When rhombohedral BeCd₃S₂Se₂ (R3m, rhombohedral) is calculated with BEEF-vdW, the cell volume per atom is 25.2 Å³ per atom. We ran DFT (r2SCAN) on cubic strontium metasilicate (SrSiO₃) (Pm-3m, cubic) and found that its ΔHf is -2.99 eV/atom. Experiment gives SrSiO3 (C2/c) a formation enthalpy of -389.8 kcal/mol (298 K). We ran WC on L12 NiPt₃ (Pm-3m, cubic) (remark: doubtful) and found that its net magnetization is 0.27 μB per atom. When monoclinic YSc₂AlN₄ (Pm, monoclinic) is calculated with RS-DDH, the theoretical energy gap is 2.89 eV. When monoclinic Sr₂AuIn₃ (Cm, monoclinic) is calculated with DFT (PBEsol), the longitudinal sound speed in the polycrystalline material is 3.312 km s⁻¹, the shear sound speed (polycrystalline) is 1.827 km s⁻¹ and the θD^el is 201.7 K. When K2NiF4-type Ba₂ZrO₄ (-1% strain applied along the [100] axis) is calculated with DFT (r2SCAN), the E_strain is 1.208 meV per atom and the tension-positive uniaxial stress is -2.095 GPa. When monoclinic Hf₂TiTe₆ (C2/m, monoclinic) is calculated with rVV10, the cell volume per atom is 30.3 Å³ per atom. When monoclinic TaMo₃ (P2/m, monoclinic) is calculated with PET-MAD-S 1.6 (machine-learned potential), the cell volume per atom is 16.2 Å³ per atom. When rhombohedral ordered CdS₀.₂Se₀.₈ (R3m, rhombohedral) is calculated with DFT (PBEsol), the electron effective mass is 0.06 m₀. When tetragonal Cu₄Sn (I4/m, tetragonal) ((001) biaxial strain, ε = +1.6%) is calculated with DFT (r2SCAN) (remark: without LO-TO splitting), the ω_max(Γ) is 198 cm-1. We ran rSCAN on orthorhombic Hf₂Pd₃Pt₃ (Fmmm, orthorhombic) (remark: doubtful: it includes the strain energy of another functional's geometry) and found that its ΔHf is -1.05 eV/atom. We ran DFT (r2SCAN) on tetragonal Zr₂RuIn (P4/mmm, tetragonal) (same cell size and shape as Zr₂FeIn) (remark: doubtful: it relaxed to a cell whose proportions differ from the given one's by over 8%; without LO-TO splitting) and found that its ω_max(Γ) is 212 cm-1. When Ni2Ge3O8 (C2/m) is calculated with hybrid DFT (HSE06), the net magnetization is 0.31 μB per atom. We ran hybrid DFT (HSE06) on β-CuCNS (R3m, rhombohedral) and found that its theoretical smallest direct gap is 3.671 eV. Measurements on CuCNS (rhombohedral beta-CuCNS, R3m) find a smallest direct gap of 3.84 eV (film, UV-vis absorption). When MoB (I41/amd) is calculated with DFT (r2SCAN), the lattice parameter a is 3.115 Å, the c-axis lattice parameter is 16.97 Å, the density is 8.613 g/cm³, the average nearest-neighbor distance is 2.090 Å, the shortest center-to-vertex distance in the Mo coordination polyhedron is 2.312 Å and the distance from Mo to its farthest first-shell neighbor is 2.508 Å. Measurements on it find a = 3.11, c = 16.95 Å (tetragonal) and a density of 8.77 g/cm³ (tetragonal, X-ray density). When cubic Ir₂CuSn (Fm-3m, cubic) is calculated with hybrid DFT (HSE06), the single-crystal elastic constant C44 is 122.7 GPa, the νH is 0.334, the longitudinal sound speed in the polycrystalline material is 4.705 km s⁻¹, the shear sound speed (polycrystalline) is 2.347 km s⁻¹ and the θD^el is 319.5 K. We ran hybrid DFT (HSE06) on tetragonal Nb₃Ru₄Al (I4/mmm, tetragonal) and found that its average DOS within approximately ±0.2 eV of the Fermi level is 0.510 states/eV per atom. We ran hybrid DFT (HSE06) on GaSbO4 (F-43m) (remark: without LO-TO splitting) and found that its ω_max(Γ) is 1033 cm-1. When tetragonal W₂Mo₂Ge₃Si₅ (P4mm, tetragonal) is calculated with hybrid DFT (HSE06), the cell volume per atom is 13.9 Å³ per atom. When CsVBr6 (C2/m) is calculated with hybrid DFT (HSE06), the theoretical energy gap is 1.39 eV. We ran hybrid DFT (HSE06) on hexagonal BaZnBO₃F (P-6, hexagonal) and found that its theoretical energy gap is 5.48 eV. In experiments on BaZnBO3F (P-6), the optical gap is 5.56 eV (UV cut-off). We ran DFT (PBEsol) on trigonal VTaCN (P31m, trigonal) (remark: without LO-TO splitting) and found that its ω_max(Γ) is 758 cm-1. We ran PET-MAD-S 1.6 (machine-learned potential) on tetragonal YZrAs (P4/nmm, tetragonal) and found that its cell volume per atom is 22.4 Å³ per atom. We ran DFT (PBEsol) on BaSrHf3S8 (Cm) and found that its mean high-frequency relative permittivity is 6.574 and its polarization-averaged long-wavelength refractive index is 2.564. We ran DFT (PBEsol) on MgRh5 (P-62m) (+1% biaxial strain in the (0001) plane) and found that its average DOS within approximately ±0.2 eV of the Fermi level is 1.226 states/eV per atom, its E_strain is 3.338 meV per atom and its mean biaxial stress (tension positive) is 3.879 GPa. We ran vdW-DF3-opt1 on orthorhombic germanium(II) sulfide (GeS) (Cmc2₁, orthorhombic) and found that its cell volume per atom is 20.3 Å³ per atom. In experiments on GeS (Pnma), the volume is 20.48 Å³/atom (diffraction). When tetragonal CsNaLiTaS₄ (I-4, tetragonal) is calculated with Hartree-Fock, the shear sound speed (polycrystalline) is 1.710 km s⁻¹ and the θD^el is 180.9 K. When rhombohedral Sr₂SbBr (R-3m, rhombohedral) is calculated with mBEEF, the cell volume per atom is 38.1 Å³ per atom. When Ca3SiO5 (P-43m) is calculated with TM, the ΔHf is -3.04 eV/atom. Measurements on Ca3SiO5 (phase not stated) find a formation enthalpy of -688.1 kcal/mol (single crystal, 298 K). We ran DFT (PBEsol) on triclinic ordered Al₀.₅Ga₁.₅Te₃ (P1, triclinic) and found that its ΔHf is -0.29 eV/atom. We ran PET-OMAD-S (machine-learned potential) on orthorhombic Ta₃VNb₂Ru₂ (Fmmm, orthorhombic) and found that its shear sound speed (polycrystalline) is 2.499 km s⁻¹ and its θD^el is 332.1 K. We ran r2SCAN+rVV10 on hexagonal Fe₃Sn and found that its average DOS within approximately ±0.2 eV of the Fermi level is 0.538 states/eV per atom, its spin polarization near EF is -31.43 % and its largest local spin magnetic moment μ_spin is 2.775 Bohr magnetons. Experimentally, it has an ordered moment of 2.27 μB (single crystal, for Fe, 2 K, SQUID saturation magnetisation per Fe).